Calculated properties

HfO6Pb2Ti in Pmm2
functional: PBE
remark: doubtful
effective mass of electrons: 1.17 m_e

Al2Cu in P-3m1
functional: RPBE
density of electronic states g(E) within roughly 0.2 eV on either side of the Fermi level: 0.270 states/eV per atom
average band velocity magnitude at EF: 9.360 10⁵ m/s

AlLi in P-6m2, same cell size and shape as AlZn
functional: PBE
lowest optical-branch frequency at the BZ center (negative for an imaginary mode): 201.7 cm^-1

CaHf2O7Sr2 in I4mm
functional: PBE
hole effective mass mh* harmonically averaged over directions: 1.388 m_e

BN2Sc in P3m1
functional: PBEsol
mean atomic volume: 10.0 Å³/atom

Fe5Mn3 in Im-3m
functional: MEAM (force field)
polycrystalline shear modulus in the Voigt-Reuss-Hill approximation: 77.89 GPa
Young's modulus E in the Hill approximation: 201.0 GPa
C11: 221.2 GPa
C12: 129.2 GPa
C44: 110.9 GPa
Hill-averaged Poisson ratio: 0.290

HfO4Ta in P-4m2
functional: MACE-MPA-0 (machine-learned potential)
lowest optical-branch frequency at the BZ center (negative for an imaginary mode): -81.40 cm^-1

kesterite Cu2S4SnZn, uniaxial strain ε = -0.75% along [001]
functional: PBE
mean atomic volume: 20.6 Å³/atom
lab value: unstrained Cu2S4SnZn (I-4): volume 20.02 Å³/atom (293 K, diffraction)